formula  space group  system  method  remark  result  experiment
stannite CZGeS  -  [001] axis strained uniaxially by +2.4%  LDA  -  volume 17.8 Å³/atom  -
tetragonal Be1 S2 Zn1  P-4m2, tetragonal  -  HSE06  -  calculated band-gap energy 4.13 eV  -
monoclinic ordered NbAs0.5P0.5  Pc, monoclinic  -  r2SCAN  -  wavenumber of the lowest-lying optical phonon at the Brillouin zone centre (negative if imaginary) 142.6 cm⁻¹  -
half-Heusler YPdSb  F-43m  -  GW (G0W0 from HSE06)  -  calculated minimum direct band gap 1.513 eV  -
CsRbInGaO4  I-4  -  PBEsol  -  harmonic mean of the directional hole effective masses 2.042 mₑ; shear modulus (VRH average) 19.30 GPa; aggregate Young's modulus Y (VRH) 51.95 GPa; C11 114.7 GPa; C12 36.11 GPa; C13 47.88 GPa  -
rhombohedral C1 Ge1 Si8  R3m, rhombohedral  (10-10) biaxial strain, ε = +1.5%  AM05  -  electronic density of states near the Fermi level (within about 0.2 eV) 0.074 states/eV per atom  -
tetragonal Ga1 Ni2 Pt1  I-4m2, tetragonal  -  r2SCAN  -  volume 12.5 Å³/atom  -
hexagonal Au2 Ba1  P6/mmm, hexagonal  -  r2SCAN  doubtful  electronic density of states near the Fermi level (within about 0.2 eV) 0.344 states/eV per atom; Fermi velocity averaged over the Fermi surface 6.108 10⁵ m/s  -
LiHfPtGa  F-43m  -  LAK  -  electron band mass 1.50 mₑ  -
trigonal F1 Ir1 S1  P3m1, trigonal  -  vdW-DF-C09  without LO-TO splitting  highest phonon wavenumber at q = 0 (without LO–TO splitting) 467 cm⁻¹  -
rhombohedral diantimony tritelluride  -  [1-100] axis strained uniaxially by +1.6%  MACE-MPA-0+D3(BJ) (machine-learned potential)  without LO-TO splitting  highest phonon wavenumber at q = 0 (without LO–TO splitting) 172 cm⁻¹  unstrained Sb2Te3 (rhombohedral, R-3m): highest zone-centre phonon 165 cm⁻¹ (Raman spectroscopy)
tetragonal Ag1 Pt1 Ti1  I4mm, tetragonal  -  MACE-MPA-0 (machine-learned potential)  without LO-TO splitting  highest phonon wavenumber at q = 0 (without LO–TO splitting) 225 cm⁻¹  -